Within SOGGA11, In2GeSTe2 [P3m1] (remark: doubtful: it relaxed to a cell whose proportions differ from the given one's by over 8%) is found to have an average volume per atom of 25 Å3/atom.

Within DFT (r2SCAN), In2Ga2AlSb5 (indium gallium aluminum antimonide) [R3m] is found to have an average volume per atom of 31 Å3/atom.

Within SevenNet-0 (machine-learned potential), Nb11Cu [Immm] is found to have an average volume per atom of 18 Å3/atom.

As measured, unstrained BaF2 (Fm-3m) has a volume of 19.86 Å³/atom (diffraction). frankdicksonite (barium fluoride) (+1.6% biaxial strain in the (110) plane) was studied in optB88-vdW, where its average volume per atom equals 20 Å3/atom.

Within PET-OMat-S (machine-learned potential), Ca2IrCuN2 (calcium iridium copper nitride) [Pmmm] is found to have an average volume per atom of 16 Å3/atom.

Within DFT (PBEsol), CaIn2Sb (calcium indium antimonide) [C2/m] is found to have an average volume per atom of 26 Å3/atom.

Within DFT (PBEsol), Na2LiSb (sodium lithium antimonide) [Fm-3m] is found to have an average volume per atom of 24 Å3/atom.

InMnP [P4/nmm] was studied in hybrid DFT (HSE06), where its average volume per atom equals 15 Å3/atom.

Within SevenNet-l3i5 (machine-learned potential), Cd2Al2O5 (cadmium aluminum oxide) [Ima2] is found to have an average volume per atom of 11 Å3/atom.

Within hybrid DFT (HSE06), NiMoF6 [R-3] is found to have an average volume per atom of 14 Å3/atom.

Experiment gives unstrained Mg3BN3 (P63/mmc) a volume of 12.46 Å³/atom (diffraction). magnesium boron nitride [P4/mmm] (+1.5% biaxial strain in the (001) plane) was studied in rMS-RPBEl, where its average volume per atom equals 11 Å3/atom.

In experiments on unstrained InTaO4 (P2/c), the volume is 11.98 Å³/atom (diffraction). Within PET-OMAD-S+D3(BJ) (machine-learned potential), indium tantalate [Cmmm] (+3% biaxial strain in the (001) plane) is found to have an average volume per atom of 13 Å3/atom.

CrCdInF6 (chromium cadmium indium fluoride) [P312] was studied in DFT (PBEsol), where its average volume per atom equals 17 Å3/atom.

When BaZnGe (P63/mmc) is measured, the volume is 27.68 Å³/atom (diffraction). BaZnGe (barium zinc germanide) [Cmcm] was studied in DFT (PBEsol), where its average volume per atom equals 27 Å3/atom.

Measurements on Co2P2O7 (C2/m) find a volume of 11.36 Å³/atom (298 K, diffraction). Within DFT (PBEsol), cobalt pyrophosphate [C2/m] is found to have an average volume per atom of 11 Å3/atom.

Within HISS, magnesium sesquicarbide [C2/m] (+3% biaxial strain in the (100) plane) is found to have an average volume per atom of 11 Å3/atom.

hexagonal CoNiP [P-62m] was studied in DFT (r2SCAN), where its average volume per atom equals 11 Å3/atom.

Within DFT (r2SCAN), HgHfCl6 (mercury hafnium chloride) [R-3] (+1.5% uniaxial strain along [0001]) is found to have an average volume per atom of 26 Å3/atom.

Within DFT (LDA), La2BiSb [P4/mmm] is found to have an average volume per atom of 34 Å3/atom.

Within DFT (PBEsol), GePb2Te3 [P-3m1] (at 6 GPa) is found to have an average volume per atom of 28 Å3/atom.

As5In6N [P31m] (+0.5% biaxial strain in the (10-10) plane) was studied in DFT (PBEsol), where its average volume per atom equals 26 Å3/atom.

CdZn3Sn2O8 (cadmium zinc tin oxide) [R-3m] was studied in DFT (r2SCAN), where its average volume per atom equals 12 Å3/atom.

S4Se2Sn2Zr [P3m1] (+1.5% uniaxial strain along [11-20]) was studied in HSE06+D3(BJ), where its average volume per atom equals 23 Å3/atom.

Al3CoIrNiZr3 [P-6] was studied in DFT (r2SCAN), where its average volume per atom equals 16 Å3/atom.